DFT results

- 2H-WSe2 (P63/mmc): PET-OMat-S+D3(BJ) (machine-learned potential) (remark: without LO-TO splitting) maximum zone-center phonon frequency (no LO-TO splitting) 305 cm^-1; vs observed: highest zone-centre phonon = 310 cm⁻¹ (resonant Raman scattering)
- layered perovskite Sr2MoO4 (I4/mmm): DFT (PBEsol) volume per atom 13.8 Å³ per atom
- hexagonal Co₆NbW (P6̄m2, hexagonal), +2.4% biaxial strain in (0001), no Poisson relaxation: r2SCAN+rVV10 density of states N(E) averaged over approximately EF ± 0.2 eV 0.940 states/eV per atom
- NiAs-type molybdenum mononitride (P6₃/mmc, hexagonal), (0001)-plane biaxial strain: +0.5%: DFT (PBE) theoretical bandgap energy 0.00 eV; vs observed: unstrained MoN (hexagonal, ordered, P63mc): band gap = 0 eV (a metal, no gap)
- tetragonal Ga₂Pt₂Y (I4/mmm, tetragonal): DFT (PBE) volume per atom 18.5 Å³ per atom
- trigonal HfS₄Se₄Sn₂Zr (P3m1, trigonal): DFT (LDA) theoretical bandgap energy 0.40 eV
- tetragonal Fe₃NV (P4/mmm, tetragonal), (110)-plane biaxial strain: -1.5%: DFT (PBE) (remark: doubtful) net magnetic moment μ 0.84 μ_B/atom
- hexagonal Se₄VW (P6̄m2, hexagonal), lattice fixed to that of TaWSe₄: PBE+D3(BJ) density of states N(E) averaged over approximately EF ± 0.2 eV 0.223 states/eV per atom, spin polarization near the Fermi level -41.54 %, largest on-site spin moment 0.899 Bohr magnetons
- rhombohedral AlFeO₃ (R32, rhombohedral), pressurized to 4 GPa: HSE03 net magnetic moment μ 0.00 μ_B/atom; vs observed: AlFeO3 (orthorhombic, Pna21) at ambient pressure: saturation moment per atom = 0.08 μB (powder, approximate, spontaneous magnetization per Fe)
- hexagonal CoPd (P6̄m2, hexagonal), under uniaxial strain of -2.4% in the [112̄0] direction: RPBE theoretical bandgap energy 0.00 eV; vs observed: unstrained Pd0.5Co0.5 (alloy): band gap = 0 eV (metallic, no gap)
- rhombohedral AgAu₄La₂Sn (R3̄m, rhombohedral): MACE-MPA-0 (machine-learned potential) incompressibility 69 GPa
- monoclinic CNZr₂ (C2/m, monoclinic), (001)-plane biaxial strain: +3.6%: DFT (PBE) volume per atom 13.3 Å³ per atom
- ZrNb2MoN4 (P2/m), -1.6% uniaxial strain along [010]: MACE-MPA-0 (machine-learned potential) volume per atom 11.0 Å³ per atom
- trigonal N₃W₂Zr (P3̄m1, trigonal): PET-OMAD-S (machine-learned potential) incompressibility 338 GPa
- tetragonal AsBiLi₂O₈Pt₄ (P4mm, tetragonal): SevenNet-0 (machine-learned potential) elastic constant C44 30.88 GPa, Poisson's ratio (Voigt–Reuss–Hill average) 0.357, polycrystalline longitudinal elastic wave velocity vl 3.335 km/s, speed of sound (shear waves, polycrystal) 1.572 km/s, ΘD (elastic) 222.7 K
- CsMoO3 (Pm-3m), on the lattice of CsMoF3: DFT (PBE) density of states N(E) averaged over approximately EF ± 0.2 eV 0.314 states/eV per atom, largest on-site spin moment 0.000 Bohr magnetons